{"formula": "Ba2 Sb2 Zn1", "sg": "#72", "case": "+1% biaxial strain in the (001) plane, other dimensions held", "xc": "PBEsol", "mean distance to the nearest neighbour [Å]": 2.996, "shortest distance from Zn to its first shell of neighbours [Å]": 2.766, "longest distance from Zn to its first shell of neighbours [Å]": 2.766}
{"formula": "2H-SnS2", "sg": "#164", "xc": "PET-OMat-S+D3(BJ) (machine-learned potential)", "remark": "without LO-TO splitting", "top optical phonon [cm-1]": 336, "experiment": "highest zone-centre phonon = 339 cm⁻¹ (single crystal, room-temperature far-infrared reflectivity)"}
{"formula": "ordered Mg0.25Cd0.25Zn0.5S", "sg": "#6", "xc": "PBE", "calculated smallest direct gap [eV]": 1.917}
{"formula": "MgHg2Zn5Te8", "sg": "P3m1", "xc": "PBEsol", "remark": "doubtful: the gap is so narrow that the bands may be inverted", "mean electron mass [m_e]": 0.04}
{"formula": "C9 Si7", "sg": "#6", "xc": "PBEsol", "density [g/cm³]": 3.167, "mean distance to the nearest neighbour [Å]": 1.769, "lattice constant a [Å]": 4.948, "lattice constant b [Å]": 2.735, "lattice constant c [Å]": 11.93, "β of the conventional cell [°]": 98.25}
{"formula": "Co7 Ge1 Si1", "sg": "#156", "xc": "PBE", "net moment [μB/atom]": 1.0}
{"formula": "Ge1 O8 Zr3", "sg": "#21", "xc": "r2SCAN", "volume [Å³/atom]": 13, "experiment": "Ge1 O8 Zr3 (I-42m): volume = 10.91 Å³/atom (diffraction)"}
{"formula": "Cu2In2SnSb", "sg": "P-4m2", "xc": "PBEsol", "volume [Å³/atom]": 21}
{"formula": "Al1 Se1", "case": "2D form, +1.5% uniaxial strain along a shortest lattice vector, other dimensions held", "xc": "HSE06@PBE", "electron affinity [eV]": 3.2}
{"formula": "MgCd2SeTe2", "sg": "P3m1", "case": "-0.8% uniaxial strain along [1-100]", "xc": "PBEsol", "mean transverse strain [%]": 0.285}
{"formula": "C4 Mo2 Ta1 V1", "sg": "#160", "case": "-1.5% biaxial strain in the (10-10) plane", "xc": "PBE", "density of states within about 0.2 eV of the Fermi level [states/eV per atom]": 0.496, "energy relative to the unstrained cell [meV/atom]": 8.886, "mean in-plane stress, positive in tension [GPa]": -9.490}
{"formula": "ordered Si0.5Ge0.5", "sg": "#11", "case": "-1% biaxial strain in the (001) plane", "xc": "r2SCAN", "lowest optical phonon at the zone centre (negative if imaginary) [cm⁻¹]": 88.36}